Calculated properties

ScNbRuRh (space group F-43m), neutral Ru vacancy, 32-atom cell by GAM → DOS within ~0.4 eV of E<sub>F</sub> 0.841 states/eV per atom
ordered PtS<sub>0.75</sub>Se<sub>0.75</sub>Te<sub>0.5</sub> (space group Cm) by r2SCAN+D3(BJ) → cell parameter a 21.79 Å, b 3.737 Å, lattice parameter c 6.463 Å, crystal density 9.018 g/cm3, average distance from each atom to its closest neighbor 2.493 Å, lattice angle β of the conventional cell 106.7 °
Cu<sub>2</sub>C<sub>3</sub>S<sub>3</sub> (space group P-1), Ir incorporated on the Cu sublattice (site 1 of 3), 1 in 8 by LDA → DOS within ~0.4 eV of E<sub>F</sub> 0.231 states/eV per atom
Hg<sub>2</sub>ZnSTe<sub>2</sub> (space group Cm) by r2SCAN → computed energy gap between occupied and unoccupied states 0.040 eV
ordered ZnSi<sub>0.75</sub>Ge<sub>0.25</sub>O<sub>3</sub> (space group P-1) by evGW@r2SCAN → computed energy gap 6.46 eV
Ba<sub>2</sub>Sr<sub>3</sub>Pd (space group Immm), (100) facet, 8.8 Å film by PBEsol → surface energy σ 0.49 J/m2
Pt<sub>2</sub>NiGe<sub>4</sub> (space group R-3m), (11-20) facet, 9.8 Å film by PBEsol (remark: doubtful: the cells may differ in a second way, such as a distortion that only some of them made, so their differences needn't come from the stated change) → WF 4.82 eV
Rb2NaLiTe2 (space group P-4m2) by SCAN → CBM effective mass 0.25 m₀
Ni3Zn4 (space group P63/m), In substituting for Zn (next to 9 Ni and 3 Zn), 1 in 16 by r2SCAN → DOS within ~0.4 eV of E<sub>F</sub> 0.496 states/eV per atom
Mo<sub>2</sub>CoNiSi<sub>2</sub> (space group R3m) by r2SCAN+rVV10 → computed energy gap 0.00 eV
TiSnS<sub>4</sub> (space group P2<sub>1</sub>/c), (001) facet, 9.1 Å film by HSE06 → conduction band minimum below the vacuum level 4.94 eV
alpha-nickel(II) molybdate by HSE06 → computed maximum gap around the Fermi energy 4.181 eV, computed energy gap between occupied and unoccupied states 4.181 eV, largest atomic spin magnetic moment 1.745 Bohr magnetons [expt.: optical gap = 2.81 eV (powder, UV-Vis diffuse reflectance), ordered moment = 1.45 μB (for Ni, 1.5 K, neutron powder diffraction)]
VMo2CrN4 (space group P3m1), Ta substituting for V, 1 in 4 by LDA → DOS within ~0.4 eV of E<sub>F</sub> 0.433 states/eV per atom, total spin moment per cell 0.001 Bohr magnetons, largest atomic spin magnetic moment 0.001 Bohr magnetons
ordered Hf<sub>0.75</sub>Zr<sub>0.25</sub>S<sub>1.75</sub>Se<sub>0.25</sub> (space group P3m1), P incorporated on the S sublattice (site 1 of 7), 1 in 28 by r2SCAN+D3(BJ) → ΔE<sub>sub</sub> 3.02 eV
Mg<sub>2</sub>IrZn<sub>2</sub> (space group C2/c), In incorporated on the Zn sublattice, 1 in 12 by LDA → DOS within ~0.4 eV of E<sub>F</sub> 0.344 states/eV per atom
BaSc2S3 (space group P-3m1) by optB88-vdW → E<sub>f</sub> -2.15 eV/atom
ScIrAl<sub>2</sub> (space group Cmcm) by PBEsol (remark: without LO-TO splitting) → highest Γ-point phonon frequency 361 cm-1
Co<sub>4</sub>PdPt<sub>5</sub>Ni<sub>2</sub> (space group P1) by SevenNet-l3i5 (machine-learned potential) → Debye temperature from elastic constants 298.0 K
LiCNS (space group Pnma), (010) surface, 7.3 Å film by r2SCAN+D3(BJ)-ATM → surface energy σ 0.22 J/m2
Ag<sub>2</sub>SnAsSe<sub>4</sub> (space group P1), neutral Se vacancy (next to 3 Ag, 1 As and 2 Sn), 32-atom cell, from the pure elements by HSE06 (remark: doubtful: it includes the strain energy of another functional's geometry) → defect formation energy 0.20 eV
NiNbO4 (space group I41md) by HISS → computed energy gap 2.70 eV
Pt11In5 (space group P2/m) by r2SCAN+SOC → DOS within ~0.4 eV of E<sub>F</sub> 0.401 states/eV per atom
zinc-blende aluminium antimonide, Cu incorporated on the Al sublattice, 1 in 27 by r2SCAN → ΔE<sub>sub</sub> 1.80 eV
ordered Ga<sub>0.75</sub>Al<sub>0.25</sub>As<sub>0.375</sub>Sb<sub>0.625</sub> (space group Pm), neutral As vacancy (site 3 of 3), 32-atom cell, from the pure elements by mBEEF (remark: doubtful: it includes the strain energy of another functional's geometry) → defect formation energy 4.03 eV